Relaxed structures from a DFT study of vanadium (V, which isn't a vacancy) on Hf's site in HfO2 (P42/nmc)

They can include metastable forms and reference structures, such as a clean host or a free molecule. Learned potentials proposed many of the starting structures, and made any amorphous part.

A periodic cell (Hf19O40V, charge -2, atomic moments summing to 2.7 μB), relaxed in r2SCAN with forces of up to 0.21 eV/Å left:
60
Lattice="3.5764 7.1528 -5.2019 3.5764 7.1528 5.2019 7.1528 -3.5764 -5.2019" pbc="T T T"
O 9.952 2.544 -8.126
O 8.21 4.448 -7.573
Hf 6.348 4.397 -6.624
Hf 9.877 4.514 -6.344
O 6.557 2.613 -5.738
O 9.672 2.621 -5.585
O 6.252 6.115 -5.459
O 13.525 9.771 -5.488
O 9.812 6.379 -5.448
O 4.523 4.266 -4.953
O 11.624 8.117 -4.98
O 8.075 0.739 -4.947
O 8.103 4.495 -4.905
O 7.921 7.977 -4.912
O 4.741 7.96 -4.708
Hf 8.039 2.608 -4.051
Hf 4.547 6.062 -3.986
Hf 11.592 6.318 -3.996
Hf 8.089 9.801 -3.999
Hf 11.745 9.834 -3.862
Hf 8.065 -0.995 -3.77
Hf 4.341 2.533 -3.843
Hf 8.062 6.252 -3.848
O 6.256 2.427 -3.109
O 9.887 10.161 -3.132
O 9.774 2.723 -2.955
O 6.215 -0.731 -2.901
O 6.36 9.872 -2.87
O 2.551 2.669 -2.836
O 9.873 6.077 -2.821
O 6.242 6.26 -2.835
O 4.506 4.342 -2.354
O 8.327 8.084 -2.441
O 11.565 8.083 -2.4
O 8.12 0.836 -2.324
O 4.369 0.936 -2.313
O 7.917 4.423 -2.34
O 8.046 11.726 -2.285
O 4.373 8.297 -2.164
V 6.326 8.067 -1.598
Hf 6.264 0.937 -1.461
Hf 9.733 4.316 -1.423
Hf 2.664 4.426 -1.333
Hf 6.297 11.45 -1.275
Hf 2.668 0.822 -1.154
Hf 6.199 4.627 -1.202
Hf 9.879 7.842 -1.195
O 6.045 2.686 -0.473
O 2.782 2.675 -0.286
O 9.925 6.015 -0.242
O 6.273 6.356 -0.175
O 6.199 9.736 -0.187
O 8.01 4.397 0.204
O 4.443 4.55 0.272
O 8.349 7.994 0.316
O 4.137 8.028 0.51
Hf 8.06 6.205 1.25
Hf 4.534 6.272 1.414
O 6.355 6.157 2.361
O 4.495 7.783 3.074

A periodic cell (Hf19O40V, charge -1, atomic moments summing to 1.9 μB), relaxed in r2SCAN with forces of up to 0.20 eV/Å left:
60
Lattice="3.5764 7.1528 -5.2019 3.5764 7.1528 5.2019 7.1528 -3.5764 -5.2019" pbc="T T T"
O 9.864 2.753 -8.09
O 8.044 4.45 -7.485
Hf 9.964 4.478 -6.57
Hf 6.311 4.448 -6.438
O 6.268 2.645 -5.494
O 9.834 2.714 -5.495
O 9.837 6.244 -5.52
O 6.253 6.283 -5.516
O 13.415 9.801 -5.479
O 8.124 0.891 -4.867
O 4.478 4.456 -4.91
O 7.975 4.469 -4.867
O 8.068 8.048 -4.929
O 11.589 8.048 -4.878
Hf 8.088 -0.911 -3.902
Hf 4.455 2.676 -3.907
Hf 8.049 2.679 -3.873
Hf 11.604 6.246 -3.923
Hf 4.485 6.257 -3.914
Hf 8.009 6.268 -3.901
Hf 8.036 9.832 -3.914
Hf 11.625 9.832 -3.87
O 6.24 6.012 -2.953
O 6.28 10.081 -2.955
O 6.293 -0.988 -2.92
O 2.659 2.583 -2.921
O 9.853 2.634 -2.893
O 6.245 2.732 -2.893
O 9.805 6.353 -2.921
O 9.809 9.764 -2.886
O 4.522 0.888 -2.33
O 8.011 0.937 -2.268
O 4.388 4.412 -2.295
O 8.087 4.433 -2.269
O 7.895 8.038 -2.333
O 4.625 8.056 -2.333
O 11.63 8.068 -2.283
O 8.133 11.683 -2.295
Hf 2.685 0.891 -1.378
Hf 6.222 4.502 -1.351
Hf 9.709 8.036 -1.369
Hf 6.3 11.588 -1.352
Hf 6.265 0.924 -1.248
Hf 9.833 4.434 -1.248
Hf 2.634 4.487 -1.235
V 6.26 8.044 -1.135
O 2.694 2.652 -0.314
O 6.262 2.711 -0.277
O 6.27 6.267 -0.296
O 9.841 6.27 -0.318
O 6.254 9.822 -0.297
O 0.877 0.888 0.272
O 4.468 4.48 0.292
O 8.086 4.464 0.323
O 4.444 8.044 0.259
O 8.077 8.045 0.259
Hf 4.49 6.259 1.295
Hf 8.07 6.266 1.278
O 6.286 6.36 2.279
O 4.424 8.054 2.873

A periodic cell (Hf19O40V, atomic moments summing to 1 μB), relaxed in r2SCAN with forces of up to 0.12 eV/Å left:
60
Lattice="3.5764 7.1528 -5.2019 3.5764 7.1528 5.2019 7.1528 -3.5764 -5.2019" pbc="T T T"
O 9.877 2.795 -8.076
O 8.037 4.449 -7.519
Hf 6.307 4.445 -6.486
Hf 9.935 4.471 -6.499
O 6.243 2.703 -5.47
O 9.858 2.657 -5.47
O 6.263 6.24 -5.545
O 9.828 6.278 -5.467
O 13.372 9.854 -5.466
O 8.01 0.903 -4.924
O 4.356 4.442 -4.937
O 8.089 4.457 -4.924
O 11.713 8.013 -4.909
O 8.002 8.054 -4.882
Hf 8.101 -0.879 -3.915
Hf 4.476 2.674 -3.89
Hf 8.049 2.679 -3.885
Hf 4.468 6.226 -3.939
Hf 7.997 6.237 -3.915
Hf 11.545 6.261 -3.868
Hf 11.625 9.833 -3.895
Hf 8.054 9.864 -3.939
O 2.65 2.538 -2.969
O 6.225 5.924 -3.013
O 6.296 10.168 -3.014
O 6.328 -1.045 -2.864
O 9.838 2.585 -2.877
O 6.26 2.777 -2.877
O 9.769 6.409 -2.865
O 9.797 9.721 -2.873
O 4.549 0.89 -2.293
O 7.987 0.917 -2.309
O 4.377 4.377 -2.311
O 8.111 4.448 -2.311
O 11.638 8.068 -2.318
O 8.146 11.717 -2.312
O 7.82 8.03 -2.228
O 4.702 8.063 -2.23
Hf 2.684 0.892 -1.364
Hf 6.236 4.474 -1.364
Hf 6.286 11.618 -1.365
Hf 2.638 4.49 -1.284
Hf 9.739 8.044 -1.298
Hf 6.281 0.9 -1.244
Hf 9.816 4.46 -1.244
V 6.26 8.046 -1.144
O 6.224 6.377 -0.412
O 6.3 9.714 -0.412
O 2.685 2.696 -0.343
O 6.304 2.659 -0.264
O 9.848 6.236 -0.265
O 0.944 0.883 0.319
O 4.59 4.494 0.264
O 7.962 4.5 0.292
O 8.164 8.026 0.324
O 4.356 8.064 0.324
Hf 4.469 6.262 1.311
Hf 8.128 6.252 1.334
O 6.295 6.404 2.231
O 4.396 8.052 2.91

A periodic cell (Hf47O96V, charge +1), relaxed in r2SCAN:
144
Lattice="0 -7.1528 10.4038 7.1528 -10.7293 0 7.1528 10.7293 0" pbc="T T T"
O 4.49 -6.283 0.307
O 8.05 -6.227 0.252
O 4.483 -2.713 0.262
O 8.01 -2.661 0.313
O 11.662 -2.659 0.311
O 8.041 0.893 0.29
O 11.631 0.894 0.288
O 8.03 4.446 0.306
O 4.475 4.504 0.251
O 8.036 8.021 0.262
O 0.97 0.9 0.37
O 4.403 0.895 0.369
Hf 8.073 -7.984 1.267
Hf 4.479 -4.487 1.298
Hf 8.041 -4.459 1.286
Hf 11.631 -4.457 1.288
Hf 0.919 -0.943 1.271
Hf 4.447 -0.947 1.273
Hf 8.015 -0.874 1.327
Hf 11.653 -0.872 1.329
Hf 4.449 2.744 1.258
Hf 8.02 2.655 1.33
Hf 11.651 2.657 1.331
Hf 8.043 6.243 1.298
O 9.84 -7.815 2.237
O 2.682 -1.132 2.244
O 6.324 -8.18 2.333
O 2.687 -4.453 2.318
O 6.263 -4.473 2.316
O 9.833 -4.492 2.304
O 9.834 -0.877 2.294
O 6.197 -0.768 2.342
O 13.476 -0.771 2.344
O 6.194 2.558 2.337
O 9.836 2.67 2.308
O 6.257 6.261 2.313
O 4.489 -6.303 2.893
O 8.006 -6.239 2.878
O 0.853 -2.716 2.879
O 4.515 -2.713 2.877
O 8.033 -2.636 2.892
O 11.635 -2.638 2.891
O 8.049 0.897 2.903
O 11.621 0.893 2.902
O 8.034 4.433 2.892
O 4.515 4.501 2.878
O 8.304 -9.839 3.023
O 4.216 0.879 3.023
Hf 9.839 -6.274 3.845
Hf 2.682 -2.678 3.849
Hf 2.685 -6.274 3.926
Hf 6.255 -6.24 3.903
Hf 6.267 -2.703 3.899
Hf 9.834 -2.673 3.922
Hf 13.402 -2.702 3.896
V 2.684 0.887 3.902
Hf 9.835 0.894 3.869
Hf 6.268 4.486 3.9
Hf 6.265 -9.835 3.968
Hf 6.254 0.891 3.969
O 9.843 -8.309 4.791
O 2.677 -0.639 4.8
O 6.227 -11.686 4.93
O 6.217 -7.987 4.927
O 2.68 -4.469 4.875
O 6.262 -4.472 4.937
O 9.84 -4.479 4.874
O 13.414 -4.472 4.934
O 6.304 -0.958 4.929
O 9.834 -0.869 4.918
O 6.291 2.74 4.929
O 9.841 2.652 4.922
O 4.55 -9.839 5.481
O 8.159 -6.319 5.473
O 11.512 -6.317 5.473
O 4.417 -6.237 5.511
O 8.107 -2.709 5.502
O 11.573 -2.705 5.501
O 1.008 -2.629 5.467
O 4.361 -2.628 5.465
O 7.972 0.895 5.481
O 8.1 4.488 5.51
O 7.791 -9.833 5.572
O 4.729 0.888 5.572
Hf 7.984 -11.608 6.534
Hf 7.99 -8.068 6.545
Hf 11.686 -8.07 6.536
Hf 4.462 -8.043 6.497
Hf 8.067 -4.504 6.497
Hf 11.605 -4.505 6.492
Hf 0.911 -4.437 6.495
Hf 4.452 -4.438 6.5
Hf 4.533 -0.881 6.542
Hf 8.057 -0.904 6.491
Hf 11.619 -0.906 6.495
Hf 8.057 2.688 6.502
O 9.833 -11.604 7.443
O 9.84 -8.103 7.439
O 6.228 -11.646 7.545
O 2.684 -8.053 7.506
O 6.264 -4.478 7.502
O 9.839 -4.525 7.512
O 13.407 -4.478 7.501
O 2.679 -4.42 7.497
O 6.294 -0.931 7.544
O 9.837 -0.879 7.512
O 6.23 -8.02 7.55
O 6.288 2.701 7.55
O 8.029 -13.397 8.069
O 4.472 -9.834 8.076
O 8.027 -9.835 8.122
O 8.042 -6.285 8.092
O 11.633 -6.285 8.09
O 0.907 -6.238 8.125
O 4.455 -6.226 8.125
O 4.483 -2.669 8.069
O 8.071 -2.719 8.098
O 11.604 -2.707 8.097
O 4.495 0.879 8.121
O 8.05 0.89 8.075
Hf 6.242 -13.416 9.1
Hf 2.684 -9.863 9.071
Hf 6.236 -9.835 9.132
Hf 9.838 -9.81 9.085
Hf 2.681 -6.263 9.139
Hf 6.253 -6.259 9.104
Hf 9.838 -6.25 9.106
Hf 13.416 -6.255 9.104
Hf 2.68 -2.658 9.063
Hf 6.276 -2.685 9.099
Hf 9.836 -2.703 9.124
Hf 6.287 0.899 9.134
O 6.288 -15.203 10.124
O 6.251 -11.631 10.126
O 9.836 -11.594 10.086
O 2.684 -8.077 10.09
O 6.224 -8.038 10.141
O 9.838 -8.044 10.09
O 13.453 -8.033 10.141
O 6.23 -4.476 10.123
O 9.838 -4.484 10.123
O 2.687 -4.436 10.079
O 6.271 -0.9 10.124
O 9.834 -0.914 10.12

A periodic cell (Hf47O96V, charge -1, atomic moments summing to 1.9 μB), relaxed in r2SCAN:
144
Lattice="0 -7.1528 10.4038 7.1528 -10.7293 0 7.1528 10.7293 0" pbc="T T T"
O 4.472 -6.257 0.3
O 8.046 -6.264 0.302
O 4.475 -2.677 0.299
O 8.051 -2.681 0.298
O 11.618 -2.682 0.298
O 0.891 0.893 0.279
O 4.474 0.892 0.279
O 8.055 0.895 0.296
O 11.616 0.895 0.296
O 4.47 4.465 0.302
O 8.046 4.473 0.3
O 8.044 8.053 0.299
Hf 8.066 -8.064 1.312
Hf 4.468 -4.464 1.305
Hf 8.051 -4.477 1.306
Hf 11.62 -4.477 1.308
Hf 0.914 -0.878 1.312
Hf 4.451 -0.878 1.312
Hf 8.043 -0.887 1.312
Hf 11.626 -0.887 1.31
Hf 4.45 2.664 1.313
Hf 8.042 2.68 1.31
Hf 11.628 2.679 1.31
Hf 8.05 6.266 1.306
O 6.277 -8.065 2.305
O 9.835 -7.928 2.313
O 2.682 -4.502 2.299
O 6.259 -4.469 2.305
O 9.835 -4.438 2.304
O 2.682 -1.012 2.312
O 6.24 -0.874 2.305
O 9.835 -0.875 2.301
O 13.43 -0.874 2.304
O 6.24 2.663 2.305
O 9.835 2.666 2.299
O 6.259 6.26 2.305
O 8.114 -9.835 2.869
O 4.474 -6.274 2.895
O 8.035 -6.224 2.911
O 0.884 -2.712 2.91
O 4.482 -2.715 2.91
O 8.043 -2.666 2.895
O 11.627 -2.667 2.895
O 4.403 0.894 2.87
O 8.034 0.893 2.902
O 11.636 0.894 2.902
O 4.482 4.502 2.91
O 8.043 4.455 2.894
Hf 6.318 -9.836 3.887
Hf 6.252 -6.253 3.901
Hf 9.835 -6.337 3.914
Hf 2.682 -6.229 3.91
Hf 6.264 -2.688 3.902
Hf 9.835 -2.712 3.912
Hf 13.406 -2.688 3.902
Hf 2.682 -2.604 3.915
V 2.682 0.893 3.906
Hf 6.199 0.894 3.887
Hf 9.835 0.893 3.898
Hf 6.265 4.477 3.901
O 6.209 -11.637 4.894
O 9.836 -8.119 4.94
O 6.21 -8.033 4.895
O 6.259 -4.47 4.918
O 9.836 -4.502 4.906
O 13.413 -4.47 4.918
O 2.681 -4.439 4.905
O 6.307 -0.908 4.895
O 9.836 -0.906 4.897
O 2.684 -0.823 4.941
O 6.311 2.696 4.894
O 9.835 2.694 4.898
O 4.438 -9.835 5.511
O 7.922 -9.836 5.491
O 8.056 -6.282 5.498
O 11.616 -6.283 5.499
O 4.445 -6.239 5.497
O 0.902 -2.657 5.501
O 4.463 -2.659 5.5
O 8.074 -2.701 5.501
O 11.599 -2.702 5.5
O 4.598 0.894 5.492
O 8.081 0.894 5.511
O 8.072 4.491 5.496
Hf 8.057 -11.599 6.498
Hf 8.06 -8.07 6.495
Hf 11.612 -8.07 6.496
Hf 4.472 -8.043 6.486
Hf 0.898 -4.452 6.501
Hf 4.466 -4.453 6.502
Hf 8.054 -4.488 6.502
Hf 11.617 -4.489 6.502
Hf 4.459 -0.87 6.499
Hf 8.048 -0.897 6.489
Hf 11.623 -0.896 6.489
Hf 8.047 2.686 6.486
O 6.258 -11.628 7.503
O 9.834 -11.628 7.526
O 2.683 -8.04 7.509
O 6.261 -8.043 7.501
O 9.836 -8.047 7.525
O 2.682 -4.471 7.515
O 6.26 -4.469 7.504
O 9.836 -4.471 7.513
O 13.41 -4.469 7.503
O 6.259 -0.899 7.503
O 9.835 -0.893 7.507
O 6.259 2.687 7.501
O 8.049 -13.424 8.107
O 4.473 -9.833 8.104
O 8.054 -9.836 8.094
O 0.892 -6.252 8.092
O 4.473 -6.253 8.092
O 8.051 -6.248 8.1
O 11.62 -6.25 8.101
O 4.469 -2.696 8.106
O 8.049 -2.688 8.102
O 11.621 -2.688 8.101
O 4.463 0.893 8.094
O 8.045 0.897 8.104
Hf 6.256 -13.414 9.106
Hf 2.682 -9.831 9.1
Hf 6.259 -9.832 9.105
Hf 9.835 -9.835 9.121
Hf 2.682 -6.264 9.087
Hf 6.26 -6.259 9.098
Hf 9.835 -6.256 9.111
Hf 13.411 -6.259 9.097
Hf 2.682 -2.689 9.113
Hf 6.262 -2.684 9.105
Hf 9.835 -2.678 9.107
Hf 6.259 0.897 9.104
O 6.248 -15.203 10.106
O 6.26 -11.622 10.105
O 9.834 -11.63 10.116
O 2.684 -8.04 10.115
O 6.271 -8.044 10.104
O 9.836 -8.046 10.115
O 13.398 -8.045 10.104
O 2.681 -4.485 10.117
O 6.271 -4.473 10.106
O 9.835 -4.466 10.109
O 6.256 -0.892 10.105
O 9.835 -0.886 10.107

A periodic cell (Hf47O96V, charge -3, atomic moments summing to 2 μB), relaxed in r2SCAN:
144
Lattice="0 -7.1528 10.4038 7.1528 -10.7293 0 7.1528 10.7293 0" pbc="T T T"
O 4.484 -6.322 0.245
O 4.546 0.815 0.228
O 11.582 0.912 0.235
O 8.232 -6.319 0.334
O 4.565 -2.776 0.293
O 8.106 -2.737 0.287
O 11.602 -2.652 0.29
O 1.165 0.827 0.329
O 7.981 0.858 0.288
O 4.53 4.458 0.3
O 7.918 4.488 0.309
O 8.049 8.05 0.277
Hf 4.487 2.603 1.231
Hf 8.03 -8.134 1.331
Hf 4.457 -4.532 1.303
Hf 8.074 -4.532 1.287
Hf 11.597 -4.484 1.285
Hf 0.87 -0.904 1.326
Hf 4.482 -0.94 1.26
Hf 8.039 -0.933 1.268
Hf 11.578 -0.892 1.302
Hf 8.016 2.663 1.277
Hf 11.578 2.659 1.317
Hf 8.035 6.247 1.294
O 9.877 -8.045 2.29
O 6.212 -7.949 2.289
O 2.67 -4.51 2.263
O 6.261 -4.521 2.277
O 9.827 -4.459 2.296
O 6.272 -1.052 2.253
O 13.371 -1.003 2.267
O 2.695 -0.936 2.295
O 9.803 -0.87 2.285
O 9.809 2.669 2.284
O 6.245 2.809 2.268
O 6.253 6.31 2.284
O 7.87 -9.835 2.815
O 4.624 0.859 2.768
O 11.606 0.891 2.843
O 8.058 -6.296 2.913
O 4.429 -6.232 2.867
O 8.058 -2.754 2.894
O 0.906 -2.655 2.909
O 4.446 -2.73 2.892
O 11.577 -2.706 2.883
O 8.009 0.91 2.87
O 4.452 4.539 2.888
O 8.046 4.532 2.897
V 2.688 0.878 3.584
Hf 6.261 -2.704 3.846
Hf 6.212 -9.832 3.933
Hf 9.85 -6.44 3.9
Hf 6.245 -6.26 3.856
Hf 2.66 -6.164 3.926
Hf 9.823 -2.789 3.927
Hf 13.383 -2.698 3.856
Hf 2.685 -2.519 3.927
Hf 6.244 0.874 3.919
Hf 9.802 0.893 3.91
Hf 6.245 4.456 3.853
O 6.024 -11.656 4.838
O 6.479 -0.952 4.829
O 9.844 -0.938 4.848
O 6.43 2.692 4.842
O 6.063 -8.011 4.863
O 9.851 -4.615 4.909
O 6.282 -4.479 4.889
O 13.379 -4.481 4.891
O 2.625 -4.349 4.89
O 9.818 2.732 4.857
O 9.845 -8.158 4.975
O 2.66 -0.818 5.006
O 11.675 -6.359 5.437
O 7.924 -13.345 5.498
O 4.347 -9.812 5.494
O 7.701 -9.844 5.547
O 7.992 -6.334 5.487
O 4.373 -6.175 5.474
O 8.158 -2.765 5.513
O 11.525 -2.764 5.482
O 4.514 -2.632 5.475
O 8.157 0.888 5.512
O 8.09 4.529 5.516
O 4.791 0.84 5.56
Hf 11.573 -4.566 6.417
Hf 11.588 -0.927 6.438
Hf 8.041 -11.577 6.52
Hf 8.031 -8.106 6.502
Hf 11.532 -8.132 6.487
Hf 4.431 -8.003 6.458
Hf 8.022 -4.542 6.498
Hf 0.868 -4.412 6.49
Hf 4.444 -4.421 6.514
Hf 4.405 -0.884 6.543
Hf 8.019 -0.936 6.45
Hf 8.009 2.7 6.463
O 6.224 -11.557 7.45
O 9.778 -8.181 7.53
O 2.643 -8.004 7.484
O 6.226 -7.976 7.464
O 6.244 -4.454 7.478
O 9.847 -4.474 7.515
O 13.341 -4.498 7.487
O 2.646 -4.423 7.476
O 6.251 -0.948 7.465
O 9.789 -0.836 7.473
O 6.225 2.67 7.466
O 9.788 -11.628 7.568
O 11.529 -6.416 7.977
O 11.589 -2.518 8.017
O 7.987 -13.464 8.113
O 8.014 -9.858 8.113
O 4.442 -9.805 8.085
O 0.844 -6.24 8.117
O 4.444 -6.231 8.057
O 8.059 -6.246 8.082
O 4.44 -2.682 8.094
O 8.05 -2.701 8.104
O 4.448 0.859 8.107
O 8.006 0.92 8.088
Hf 2.644 -9.898 9.048
Hf 13.28 -6.217 9.01
Hf 9.855 -2.724 9.048
Hf 6.149 -13.573 9.086
Hf 6.203 -9.962 9.089
Hf 9.803 -9.842 9.132
Hf 2.643 -6.341 9.09
Hf 6.228 -6.327 9.073
Hf 9.828 -6.214 9.111
Hf 2.632 -2.731 9.126
Hf 6.244 -2.674 9.11
Hf 6.245 0.947 9.098
O 6.319 -11.742 10.077
O 9.9 -11.645 10.12
O 2.812 -8.139 10.071
O 6.291 -8.126 10.054
O 9.814 -8.027 10.104
O 13.423 -7.983 10.09
O 2.839 -4.525 10.056
O 6.242 -4.51 10.064
O 9.658 -4.456 10.133
O 6.218 -0.852 10.066
O 9.832 -0.938 10.083
O 6.524 -15.289 10.163

A periodic cell (Hf47O96V, charge -2, atomic moments summing to 2.7 μB), relaxed in r2SCAN:
144
Lattice="0 -7.1528 10.4038 7.1528 -10.7293 0 7.1528 10.7293 0" pbc="T T T"
O 0.891 0.894 0.224
O 4.476 0.887 0.225
O 4.472 -6.253 0.292
O 8.039 -6.268 0.284
O 4.478 -2.676 0.279
O 8.052 -2.687 0.301
O 11.63 -2.684 0.301
O 8.06 0.891 0.299
O 11.615 0.896 0.299
O 4.486 4.458 0.287
O 8.04 4.472 0.292
O 8.036 8.057 0.281
Hf 8.077 -8.087 1.298
Hf 4.481 -4.452 1.298
Hf 8.046 -4.49 1.308
Hf 11.628 -4.489 1.303
Hf 0.922 -0.859 1.293
Hf 4.444 -0.863 1.296
Hf 8.045 -0.895 1.317
Hf 11.627 -0.89 1.313
Hf 4.444 2.638 1.296
Hf 8.041 2.683 1.307
Hf 11.635 2.687 1.308
Hf 8.039 6.276 1.292
O 9.837 -7.789 2.226
O 2.683 -1.153 2.223
O 6.286 -8.035 2.294
O 2.681 -4.506 2.281
O 6.261 -4.47 2.29
O 9.839 -4.437 2.303
O 6.236 -0.908 2.294
O 9.837 -0.859 2.31
O 13.437 -0.898 2.292
O 9.837 2.648 2.291
O 6.235 2.685 2.293
O 6.261 6.257 2.291
O 8.118 -9.834 2.796
O 4.402 0.89 2.796
O 4.47 -6.276 2.882
O 8.025 -6.185 2.913
O 4.497 -2.756 2.907
O 0.867 -2.749 2.905
O 8.053 -2.667 2.897
O 11.621 -2.665 2.896
O 8.014 0.89 2.904
O 11.659 0.896 2.903
O 8.05 4.448 2.882
O 4.499 4.537 2.912
Hf 6.37 -9.843 3.824
Hf 2.68 -2.649 3.845
Hf 6.15 0.895 3.824
Hf 6.258 -6.268 3.916
Hf 9.84 -6.293 3.852
Hf 2.684 -6.227 3.886
Hf 6.26 -2.673 3.919
Hf 9.836 -2.718 3.905
Hf 13.409 -2.679 3.916
Hf 9.837 0.889 3.91
Hf 6.268 4.464 3.913
V 2.684 0.89 4.175
O 6.206 -11.594 4.884
O 6.214 -8.086 4.883
O 6.26 -4.471 4.894
O 9.832 -4.51 4.921
O 13.414 -4.473 4.898
O 2.691 -4.436 4.902
O 6.308 -0.858 4.885
O 9.84 -0.934 4.888
O 6.315 2.648 4.883
O 9.837 2.719 4.874
O 9.827 -7.909 5.019
O 2.692 -1.038 5.016
O 4.353 -9.838 5.517
O 8.022 -9.843 5.487
O 7.921 -6.263 5.515
O 11.737 -6.263 5.511
O 4.477 -6.247 5.473
O 0.784 -2.681 5.504
O 4.6 -2.678 5.509
O 8.048 -2.695 5.497
O 11.624 -2.701 5.498
O 4.498 0.897 5.486
O 8.17 0.892 5.517
O 8.05 4.486 5.473
Hf 8.078 -11.629 6.494
Hf 8.081 -8.051 6.488
Hf 4.478 -8.05 6.467
Hf 11.593 -8.048 6.495
Hf 0.887 -4.465 6.486
Hf 4.483 -4.464 6.482
Hf 8.046 -4.481 6.498
Hf 11.625 -4.484 6.501
Hf 4.444 -0.895 6.49
Hf 8.048 -0.888 6.482
Hf 11.623 -0.891 6.481
Hf 8.047 2.68 6.466
O 6.262 -11.633 7.49
O 6.263 -8.052 7.489
O 2.687 -8.027 7.485
O 2.685 -4.48 7.485
O 6.261 -4.467 7.506
O 9.836 -4.471 7.506
O 13.413 -4.469 7.506
O 6.259 -0.894 7.492
O 9.835 -0.906 7.503
O 6.259 2.684 7.486
O 9.837 -11.606 7.558
O 9.835 -8.07 7.561
O 8.061 -13.417 8.094
O 4.474 -9.838 8.091
O 8.05 -9.842 8.1
O 0.886 -6.253 8.057
O 4.484 -6.254 8.056
O 8.062 -6.261 8.1
O 11.611 -6.26 8.099
O 4.46 -2.686 8.095
O 8.045 -2.692 8.099
O 11.625 -2.69 8.1
O 4.471 0.896 8.1
O 8.049 0.901 8.091
Hf 2.686 -6.263 9.04
Hf 6.263 -13.414 9.098
Hf 2.685 -9.833 9.094
Hf 6.259 -9.831 9.097
Hf 9.838 -9.839 9.117
Hf 6.26 -6.265 9.083
Hf 9.836 -6.262 9.129
Hf 13.415 -6.26 9.082
Hf 2.684 -2.685 9.12
Hf 6.256 -2.69 9.1
Hf 9.835 -2.679 9.095
Hf 6.262 0.898 9.098
O 6.24 -15.206 10.095
O 6.261 -11.623 10.095
O 9.845 -11.634 10.13
O 9.842 -8.051 10.134
O 2.681 -8.031 10.076
O 6.282 -8.045 10.094
O 13.394 -8.039 10.091
O 2.688 -4.494 10.083
O 6.279 -4.483 10.095
O 9.832 -4.463 10.106
O 6.259 -0.894 10.095
O 9.827 -0.887 10.095

A periodic cell (Hf47O96V, atomic moments summing to 1 μB), relaxed in r2SCAN:
144
Lattice="0 -7.1528 10.4038 7.1528 -10.7293 0 7.1528 10.7293 0" pbc="T T T"
O 4.488 -6.28 0.299
O 8.042 -6.243 0.268
O 4.478 -2.7 0.273
O 8.027 -2.665 0.308
O 11.637 -2.667 0.306
O 0.936 0.891 0.323
O 4.435 0.896 0.325
O 8.032 0.894 0.291
O 11.639 0.888 0.289
O 4.469 4.489 0.271
O 8.036 4.451 0.298
O 8.05 8.027 0.273
Hf 8.072 -8.02 1.273
Hf 4.478 -4.483 1.294
Hf 8.041 -4.464 1.291
Hf 11.628 -4.463 1.298
Hf 0.917 -0.921 1.282
Hf 4.447 -0.92 1.277
Hf 8.024 -0.876 1.324
Hf 11.641 -0.88 1.325
Hf 4.449 2.711 1.279
Hf 8.033 2.661 1.324
Hf 11.644 2.658 1.321
Hf 8.046 6.246 1.3
O 9.833 -7.831 2.241
O 2.685 -1.109 2.244
O 6.31 -8.146 2.319
O 2.689 -4.485 2.304
O 6.261 -4.472 2.31
O 9.83 -4.46 2.3
O 9.833 -0.878 2.296
O 6.209 -0.795 2.325
O 13.457 -0.83 2.322
O 6.215 2.617 2.319
O 9.839 2.665 2.3
O 6.259 6.257 2.304
O 4.488 -6.297 2.887
O 8.016 -6.231 2.89
O 0.868 -2.726 2.887
O 4.504 -2.714 2.887
O 11.631 -2.659 2.89
O 8.032 -2.645 2.891
O 8.037 0.902 2.906
O 11.635 0.886 2.905
O 8.04 4.445 2.886
O 4.498 4.51 2.89
O 8.225 -9.853 2.976
O 4.293 0.911 2.977
Hf 6.315 -9.833 3.92
Hf 9.836 -6.311 3.864
Hf 2.687 -6.246 3.907
Hf 6.257 -6.249 3.905
Hf 6.261 -2.695 3.905
Hf 9.832 -2.697 3.908
Hf 13.408 -2.69 3.898
Hf 2.684 -2.634 3.862
V 2.682 0.892 3.933
Hf 6.204 0.889 3.92
Hf 9.836 0.893 3.891
Hf 6.265 4.476 3.899
O 9.862 -8.203 4.824
O 2.661 -0.742 4.825
O 6.225 -11.653 4.91
O 6.221 -8.018 4.911
O 2.685 -4.452 4.882
O 6.261 -4.472 4.925
O 9.835 -4.492 4.885
O 13.413 -4.471 4.92
O 6.3 -0.926 4.913
O 9.834 -0.897 4.906
O 6.295 2.71 4.909
O 9.839 2.682 4.903
O 4.481 -9.836 5.491
O 7.869 -9.829 5.54
O 8.105 -6.302 5.483
O 11.572 -6.296 5.48
O 4.444 -6.239 5.497
O 8.077 -2.705 5.497
O 11.598 -2.703 5.494
O 0.948 -2.646 5.473
O 4.415 -2.642 5.475
O 4.654 0.885 5.541
O 8.039 0.893 5.491
O 8.075 4.488 5.494
Hf 8.022 -11.607 6.512
Hf 8.01 -8.066 6.527
Hf 11.651 -8.069 6.513
Hf 4.459 -8.045 6.485
Hf 8.061 -4.494 6.496
Hf 11.616 -4.492 6.49
Hf 0.904 -4.448 6.487
Hf 4.458 -4.447 6.493
Hf 4.51 -0.881 6.525
Hf 8.061 -0.899 6.485
Hf 11.621 -0.899 6.485
Hf 8.052 2.684 6.484
O 6.244 -11.635 7.519
O 9.838 -11.602 7.47
O 9.835 -8.079 7.471
O 2.68 -8.039 7.497
O 6.238 -8.036 7.528
O 6.261 -4.471 7.5
O 9.839 -4.501 7.507
O 13.412 -4.471 7.498
O 2.681 -4.446 7.494
O 6.283 -0.91 7.525
O 9.839 -0.899 7.507
O 6.275 2.689 7.521
O 8.043 -13.399 8.077
O 4.467 -9.837 8.083
O 8.038 -9.834 8.115
O 8.042 -6.275 8.094
O 11.629 -6.277 8.092
O 0.897 -6.244 8.101
O 4.466 -6.241 8.102
O 4.479 -2.67 8.08
O 8.059 -2.705 8.095
O 11.617 -2.703 8.095
O 4.482 0.89 8.115
O 8.052 0.89 8.083
Hf 6.253 -13.417 9.097
Hf 2.683 -9.857 9.087
Hf 6.241 -9.836 9.115
Hf 9.837 -9.818 9.1
Hf 2.681 -6.263 9.1
Hf 6.251 -6.257 9.106
Hf 9.837 -6.256 9.099
Hf 13.416 -6.263 9.101
Hf 2.683 -2.67 9.081
Hf 6.271 -2.685 9.101
Hf 9.838 -2.701 9.106
Hf 6.279 0.893 9.115
O 6.282 -15.206 10.11
O 6.254 -11.628 10.113
O 9.83 -11.609 10.093
O 2.689 -8.06 10.083
O 6.233 -8.044 10.123
O 9.833 -8.04 10.101
O 13.442 -8.046 10.12
O 2.68 -4.458 10.079
O 6.237 -4.472 10.113
O 9.839 -4.484 10.114
O 6.265 -0.897 10.115
O 9.841 -0.913 10.109
